| Compound | Symmetry | Case | Functional | Remark | Result | experimental value |
|---|---|---|---|---|---|---|
| HfZrGe2O8 | I-4, tetragonal | under biaxial strain of -4.5% in the (001) plane | HSE06@PBE | - | calculated smallest direct gap 6.580 eV | - |
| platinum aluminum telluride (Pt8Al2Te) | P4/mmm, tetragonal | - | DFT (LDA) | - | density of states within about 0.4 eV of the Fermi level 0.432 states/eV per atom | - |
| cesium bromide (CsBr) | P63/mmc, hexagonal | - | MACE-MPA-0+D3(BJ) (machine-learned potential) | - | energy relative to the rocksalt structure 77.01 meV/atom | - |
| Fe-Pt-Ni compound Fe2Pt3Ni3 | Cmmm, orthorhombic | - | MACE-MPA-0 (machine-learned potential) | - | volume 13 Å³/atom | - |
| indium gallium phosphide (In2GaP3) | Imm2, orthorhombic | - | PBE+D3 | - | volume 24 Å³/atom | - |
| strontium tin titanium oxide (Sr3SnTi2O9) | P-3m1, trigonal | - | rigid-ion Morse (force field) | without LO-TO splitting | highest zone-center phonon frequency 836 cm-1 | - |
| PbNbO3 | Pm-3m | -2.4% biaxial strain in the (001) plane | DFT (PBEsol) | - | density of states within about 0.2 eV of the Fermi level 0.379 states/eV per atom; energy relative to the unstrained cell 19.26 meV/atom; mean in-plane stress, positive in tension -10.32 GPa | - |
| silver copper tin antimonide (Ag10Cu2Sn3Sb) | Pm, monoclinic | -0.8% uniaxial deformation along [010] | DFT (PBE) | - | density of states within about 0.4 eV of the Fermi level 0.259 states/eV per atom | - |
| cubic perovskite BaZrO3 | - | under biaxial strain of -3% in the (001) plane | hybrid DFT (HSE06) | - | calculated smallest direct gap 4.866 eV | unstrained BaZrO3 (cubic perovskite, Pm-3m): smallest direct gap 4.89 eV (UV-visible transmittance) |
| Fe2CoNi | P4/mmm | - | DFT (PBEsol) | - | net magnetic moment 1.6 μB/atom | - |
| BaPbZr2O6 | Pmm2 | - | GW (G0W0@PBE) | - | calculated smallest direct gap 4.616 eV | - |
| lutetium niobium oxide (LuNbO4) | I41/amd, tetragonal | - | DFT (r2SCAN) | - | calculated band gap 4.5 eV | - |
| chalcopyrite MgSiN2 | - | +0.8% uniaxial deformation along [001] | DFT (PBE) | - | mean transverse strain -0.301 % | - |
| MoSeTe | P-6m2 | +1.5% biaxial strain in the (0001) plane | PBE+D3(BJ) | - | lattice constant a 3.429 Å; lattice constant c 13.09 Å; density 7.537 g/cm³; mean distance to the nearest neighbour 2.631 Å; shortest distance from Se to its first shell of neighbours 2.560 Å; longest distance from Se to its first shell of neighbours 2.560 Å | - |
| SrPbTi2O6 | P4mm | - | DFT (r2SCAN) | - | formation energy -3.0 eV/atom | - |
| GeSi2N4 | P21/m | -0.5% biaxial strain in the (010) plane | HSE06@PBE | - | calculated band gap 5.3 eV | - |